Calculated properties

Crystal	Space group	Theory	Result	experiment
C9H7N3OS	P-1	r²SCAN with spin–orbit coupling	valence-band spin splitting 0.00 meV; coefficient α of the SOC-induced valence-band spin splitting 0.00 eV Å; conduction-band spin splitting Δ_c 0.00 meV; k-linear conduction-band spin-splitting coefficient 0.00 eV Å	-
FeCmO3	Pnma	r²SCAN+U shifted to the HSE06 gap	optical absorption edge at 1 μm⁻¹ (direct transitions only) 3.67 eV; calculated absorption onset relative to the band gap 0.01 eV; optical absorption edge at 10 μm⁻¹ (direct transitions only) 3.79 eV; direct contribution to the absorption coefficient at 589 nm 0.00 per μm; theoretical maximum power conversion efficiency of a 0.5 μm thick solar cell from direct absorption 0.6 %	-
ScLa3Ba3Te8	R-3m	r²SCAN+rVV10	Drude plasma energy ħΩ_p 2.47 eV; √⟨v_F²⟩ 5.03 ×10⁵ m/s; ρλ 40.8 ×10⁻¹⁶ Ω m²; minimum plasma energy ħω_p 2.45 eV; max. plasma freq. 2.49 eV; resistivity–mean free path product along the best axis 40.3 ×10⁻¹⁶ Ω m²	-
Pu2MnN2Te2	C2/m	DFT-r2SCAN	DOS at E_F 0.34 per eV per atom	-
PuAgSr2O6	C2/m	DFT-r2SCAN	E_hull 26 meV atom⁻¹; atomisation energy per atom 5.15 eV atom⁻¹; mass density 6.88 g cm⁻³; formation enthalpy with spin-orbit coupling -2.539 eV atom⁻¹	-
Li2ScHP2O8	P21	DFT-r2SCAN	electron occupation of the 2p subshell per oxygen atom 5.1; barycentre of the filled part of the O 2p band referenced to the valence band edge E_v -2.58 eV	-
Na2Cr2SnSe6	C2/m	DFT-r2SCAN	barycentre of the filled part of the Se 4p band referenced to the valence band edge E_v -2.27 eV	-
pyrochlore lead antimonate	-	DFT-r2SCAN	cell volume per atom 14 Å³ per atom	volume = 12.78 Å³/atom (diffraction)
Tl3NaCs2Cl6	C2/m	r²SCAN+rVV10	calculated smallest valence-to-conduction band separation at the same k-point 3.77 eV; calculated electronic band gap E_g with SOC included 3.52 eV	-
Ag2CsIBr2	P21/m	r²SCAN with spin–orbit coupling	SOC-corrected r2SCAN band gap 2.36 eV	-
SrRb5Br6	C2/m	r²SCAN+rVV10	minimum strontium–bromine bond distance d_min 3.11 Å; minimum rubidium–bromine bond distance d_min 3.46 Å	-
NpGdRa2O6	Fm-3m	DFT-r2SCAN	formation energy -3.4 eV atom⁻¹	-